Computed values

PBEsol+SOC gives FeRh2In [Fm-3m] a magnetization M of 1.06 μB/atom. r²SCAN predicts that alpha-O (under 4.5 GPa) has a magnetization M of 1.00 μB/atom. r²SCAN predicts that tetragonal CrFe2Pd2 [I4/mmm] (under 1.5 GPa) (remark: doubtful) has a magnetization M of 0.60 μB/atom. r²SCAN+rVV10 gives Mn2FePd [Pmm2] (at 4 GPa) a magnetization M of 2.79 μB/atom. r²SCAN+SOC predicts that monoclinic NiPSe3 [C2/m] ((001)-plane biaxial strain: +3.6%) (remark: not the ground state) has a magnetization M of 0.40 μB/atom. r²SCAN+rVV10 predicts that Sr2FeO2Cl2 [I4/mmm] has a magnetization M of 0.53 μB/atom. PBEsol+SOC predicts that rhombohedral Ni2ZrTiO6 [R3] has a magnetization M of 0.40 μB/atom. WC predicts that L12 CrNi3 [Pm-3m] (+2% uniaxial strain along [001]) has a magnetization M of 0.55 μB/atom. PBEsol+SOC gives tetragonal MnN [I4/mmm] a magnetization M of 0.00 μB/atom. LDA gives orthorhombic PtNO2F6 [Cmmm] (under 1 GPa) a magnetization M of 0.10 μB/atom. r²SCAN predicts that rhombohedral PdNiF6 [R-3] (+0.75% shear deformation between [0001] and [11-20]) has a magnetization M of 0.25 μB/atom. In experiments on unstrained PdNiF6 (LiSbF6 type, R-3), the saturation moment per atom is 0.177 μB (4.2 K, magnetization vs 1/H). r²SCAN gives tetragonal In2PdNi [P4/mmm] (with the lattice vectors of Mg2PdNi) a magnetization M of 0.00 μB/atom. PBEsol predicts that monoclinic Sc4TiVPt6 [C2/m] has a magnetization M of 0.24 μB/atom. r²SCAN gives orthorhombic Sr2Mn4PbGe3 [Amm2] (remark: doubtful: it relaxed to a cell whose proportions differ from the given one's by over 8%) a magnetization M of 1.60 μB/atom. PBEsol predicts that orthorhombic ordered MnAl0.5In1.5 [Fmmm] has a magnetization M of 0.63 μB/atom. HSE06 gives hexagonal MnCoGe a magnetization M of 1.57 μB/atom. Experiment gives MnCoGe (P63/mmc) a net moment of 0.927 μB/atom. r²SCAN+rVV10 predicts that tetragonal Fe4Sn3 [I4/mmm] has a magnetization M of 1.51 μB/atom. r²SCAN+rVV10 predicts that LuCoPO [P4/nmm] (+1.5% biaxial strain in the (001) plane, other dimensions held) has a magnetization M of 0.13 μB/atom. r²SCAN predicts that cubic TiRuAl2 [Fm-3m] has a magnetization M of 0.14 μB/atom. LAK predicts that tetragonal La2Cr2O3Se2 [I4/mmm] (remark: not the ground state) has a magnetization M of 0.89 μB/atom. PBEsol predicts that tetragonal NiGa2Se4 [P-42m] has a magnetization M of 0.23 μB/atom. PBEsol gives rhombohedral KSmSe2 [R-3m] (under 0.5 GPa) a magnetization M of 1.25 μB/atom. PBEsol predicts that FeAl [Pm-3m] has a magnetization M of 0.35 μB/atom. HSE06 predicts that MnGaGe [P4/nmm] (-0.8% uniaxial strain along [100]) has a magnetization M of 1.26 μB/atom. In experiments on unstrained MnGaGe (P4/nmm), the saturation moment per atom is 0.5533 μB (4.2 K, saturation magnetization). r²SCAN+rVV10 gives TiV2Co6Sn3 [Immm] (at 8 GPa) a magnetization M of 0.67 μB/atom. HSE06 predicts that monoclinic GdLaON [P2/m] has a magnetization M of 1.74 μB/atom. rVV10 gives tetragonal MnAl [P4/mmm] (under 15 GPa) a magnetization M of 0.89 μB/atom. TM gives orthorhombic MgCr2O5 [Cmcm] a magnetization M of 0.50 μB/atom. r²SCAN+rVV10 predicts that rhombohedral CuCrSe2 [R3m] (under 5 GPa) has a magnetization M of 0.75 μB/atom. HSE06 gives NaFeSe2 [I-4m2] (remark: not the ground state) a magnetization M of 0.75 μB/atom. rVV10 predicts that hexagonal TiSTe [P-6m2] (under 4.5 GPa) has a magnetization M of 0.04 μB/atom. LDA predicts that tetragonal CaFe2Al3 [P4/mmm] (+3.38% shear deformation between [110] and [001]) has a magnetization M of 0.42 μB/atom.